DFT results

tetragonal Pd2NiGa (#123); DFT-r2SCAN; net magnetic moment μ: 0.19 μB/atom
orthorhombic Mg2GaPN4 (#31), -0.8% biaxial strain in the (001) plane; DFT-PBEsol; V/N: 10.9 A^3/atom
MgLiAgTiSe4 (I-4); SOGGA; C33: 48.99 GPa; C44: 9.46 GPa; maximum phonon frequency at Γ (simulation cell): 340.4 cm-1; Hill-averaged Poisson ratio: 0.406; aggregate compressional wave velocity VP: 3.573 km/s; speed of sound (shear waves, polycrystal): 1.424 km/s
rhombohedral WRu3Si4 (#146), +0.75% shear strain between [11-20] and [1-100]; DFT-PBEsol (remark: without LO-TO splitting); highest-frequency Γ mode without LO–TO splitting: 437 cm-1
Ba2AlTaO6 (Fm-3m); SevenNet-0 (machine-learned potential) (remark: without LO-TO splitting); highest-frequency Γ mode without LO–TO splitting: 739 cm-1
cubic ZrTa3C4 (#221); HISS+SOC; electronic density of states near the Fermi level (within about 0.2 eV): 0.247 states/eV per atom
CsAg2YCl6 (R-3); DFT-r2SCAN; V/N: 33.5 A^3/atom
tetragonal KPt2P2 (#139); r2SCAN+SOC; V/N: 21.8 A^3/atom
hexagonal MoRh5 (#189); DFT-PBEsol (remark: without LO-TO splitting); highest-frequency Γ mode without LO–TO splitting: 252 cm-1
Cs3AuBr2 (I4/mmm); DFT-r2SCAN (remark: without LO-TO splitting); highest-frequency Γ mode without LO–TO splitting: 76 cm-1
cubic Pd3In (#221), +0.8% uniaxial strain along [110]; DFT-HSE06; electronic density of states near the Fermi level (within about 0.2 eV): 0.477 states/eV per atom; mean magnitude of the group velocity on the Fermi surface: 5.358 10⁵ m/s; energy relative to the unstrained structure: 0.201 meV/atom; applied uniaxial stress (σ > 0 for tension): 0.602 GPa
cubic NiCuTe (#216), -3% biaxial strain in the (001) plane, other dimensions held; DFT-PBEsol; min. optical phonon freq. at Γ (imag. as negative): 140.8 cm-1
monoclinic V2MoTe6 (#12), -2.25% uniaxial strain along [010], other dimensions held; HSE06+D3(BJ); electronic density of states near the Fermi level (within about 0.2 eV): 0.259 states/eV per atom; energy relative to the unstrained structure: 5.444 meV/atom; applied uniaxial stress (σ > 0 for tension): -3.379 GPa
hexagonal TiNiGe (#187); DFT-r2SCAN (remark: without LO-TO splitting); highest-frequency Γ mode without LO–TO splitting: 300 cm-1
LiGeNO (Pmmn); r2SCANh+SOC; V/N: 8.6 A^3/atom
S (P3221), +3.6% shear strain between [1-100] and [11-20]; r2SCAN+D3(BJ) (remark: without LO-TO splitting); highest-frequency Γ mode without LO–TO splitting: 508 cm-1 [expt.: unstrained S (orthorhombic (rhombic), Fddd): highest zone-centre phonon = 473 cm⁻¹ (polycrystal, 300 K, Raman-active Ag internal mode, Raman scattering)]
B20 RuGe (#198), +2.25% biaxial strain in the (111) plane; DFT-PBEsol; energy relative to the unstrained structure: 16.85 meV/atom; average in-plane stress (tensile positive): 8.215 GPa
trigonal SrCa2F6 (#162); r2SCAN+D3(BJ) (remark: doubtful); direction-averaged hole mass mh (harmonic mean): 3.695 mₑ
orthorhombic Sc6Ni2PdZn3 (#65); DFT-PBEsol; aggregate compressional wave velocity VP: 5.330 km/s; speed of sound (shear waves, polycrystal): 2.846 km/s; Debye temperature ΘD from the average sound velocity: 368.2 K
cubic perovskite PbTiO3; RPA@r2SCAN; E_form: -2.47 eV/atom [expt.: PbTiO3 (P4mm): formation enthalpy = -1191 kJ/mol (single crystal, 298 K, Knudsen effusion mass spectrometry with DSC heat capacities)]
orthorhombic Sr2BeAs2 (#36), on the lattice of Sr2BeP2; DFT-PBEsol; electronic density of states near the Fermi level (within about 0.2 eV): 0.100 states/eV per atom
trigonal TlSiS3 (#162); PET-OMAD-S+D3(BJ) (machine-learned potential); min. optical phonon freq. at Γ (imag. as negative): 19.19 cm-1
ZnCdH2O2F2 (Pm); DFT-PBEsol; speed of sound (shear waves, polycrystal): 2.091 km/s; Debye temperature ΘD from the average sound velocity: 325.6 K
trigonal CaSn2Se3 (#164); PET-OMAD-S (machine-learned potential); B0: 54 GPa